First-principles data

Q: What does DFT-r2SCAN give for Ti2VTaSe8 (#2) (on the lattice of TaVSn2Se8)?
A: The DOS within ~0.4 eV of E_F is 0.350 states/eV per atom, the spin polarisation near the Fermi level is 49.50 % and the maximum site-projected spin moment is 1.883 μB.

Task: estimate the DFT-r2SCAN result for ordered SnS0.75Te0.25 (#65).
Answer: longest Te–neighbour distance in the first coordination sphere 3.084 Å

Q: What does SevenNet-l3i5 (machine-learned potential) give for Al3Co4Ta (#139)?
A: The heat of formation is -0.55 eV atom⁻¹.

Task: estimate the SCAN+rVV10 result for C7H6N2 (#4) (at 0.5 GPa).
Answer: calculated bandgap 3.56 eV

Task: estimate the DFT-PBEsol result for Ag2AuSb4 (#12) (remark: without LO-TO splitting).
Answer: ω_max(Γ) 139 cm⁻¹

Q: What does DFT-PBEsol give for Zn2Si (Fm-3m)?
A: The mean atomic volume is 16.4 A^3/atom.

Task: estimate the DFT-PBEsol result for ordered Pt3Al0.5In0.5 (#123) (P4/mmm order with 67% unlike pairs).
Answer: DOS within ~0.4 eV of E_F 0.631 states/eV per atom and configurational energy (Fm-3m ordering taken as zero) -12.27 meV/atom

Task: estimate the DFT-PBEsol result for SnAg2PbS4 (#23) (started as I222 (form 1)).
Answer: heat of formation -0.29 eV atom⁻¹

Task: estimate the PET-OMat-S (machine-learned potential) result for Hf2FeMg (P4/mmm) (remark: without LO-TO splitting).
Answer: ω_max(Γ) 207 cm⁻¹

Task: estimate the DFT-PBEsol result for RhYH6 (#166).
Answer: elastic modulus C13 48.19 GPa, elastic modulus C33 130.0 GPa, elastic modulus C44 42.79 GPa, ν_VRH 0.248, longitudinal sound velocity v_l (polycrystalline) 5.394 km s⁻¹ and transverse acoustic velocity v_T in polycrystalline form 3.123 km s⁻¹

Q: What does MACE-MPA-0 (machine-learned potential) give for CsGeSb (#186)?
A: The heat of formation is -0.25 eV atom⁻¹.

Task: estimate the r²SCAN+rVV10 result for VPtS4 (P2/m).
Answer: DOS within ~0.2 eV of E_F 0.421 states/eV per atom, spin polarisation near the Fermi level 67.40 % and maximum site-projected spin moment 1.303 μB

Q: What does PET-OMat-S+D3(BJ) (machine-learned potential) give for ZrP2O6H2 (#164) (+1.6% biaxial strain in the (0001) plane)?
A: The mean atomic volume is 12.5 A^3/atom.
When unstrained ZrP2O6H2 (P-3m1) is measured, the volume is 12.89 Å³/atom (diffraction).

Task: estimate the rSCAN result for PtNi2Ti (#123) (+3% biaxial strain in the (001) plane).
Answer: calculated bandgap 0.00 eV

Q: What does PET-OMat-S (machine-learned potential) give for Ni2AuIO6 (#146)?
A: The VRH shear modulus G is 31.40 GPa, the E_VRH is 86.29 GPa, the elastic modulus C11 is 193.1 GPa, the elastic modulus C12 is 104.8 GPa, the elastic modulus C13 is 73.07 GPa and the elastic modulus C33 is 154.4 GPa.

Task: estimate the PBE0 result for Hg3Cd3S2Te4 (#6).
Answer: calculated bandgap 0.92 eV

Q: What does ωB97X give for TaCs2OBr5 (#107) (at 1.5 GPa)?
A: The calculated smallest direct gap is 7.872 eV.

Task: estimate the TM result for YInTlLaSe4 (#10).
Answer: calculated smallest direct gap 0.965 eV

Task: estimate the DFT-HSE06 result for alpha-zinc phosphide.
Answer: calculated bandgap 1.20 eV
In the lab, it shows a band gap of 1.5 eV (tetragonal, direct).

Q: What does DFT-r2SCAN give for TlPt2Np2 (#127) (remark: not the ground state)?
A: The DOS within ~0.2 eV of E_F is 1.969 states/eV per atom, the spin polarisation near the Fermi level is 76.26 % and the maximum site-projected spin moment is 3.699 μB.

Task: estimate the DFT-r2SCAN result for Al7Co2Nb2Ta (#8) (+0.75% uniaxial strain along [010]).
Answer: mean atomic volume 14.9 A^3/atom

Task: estimate the r²SCAN+rVV10 result for CuV7 (#139).
Answer: DOS within ~0.2 eV of E_F 1.146 states/eV per atom

Task: estimate the DFT (LDA) result for ordered Cs1.5Rb0.5S (#115).
Answer: bulk elastic modulus 21 GPa

Task: estimate the rMS-RPBEl result for SnIn2Au2 (#164).
Answer: heat of formation -0.19 eV atom⁻¹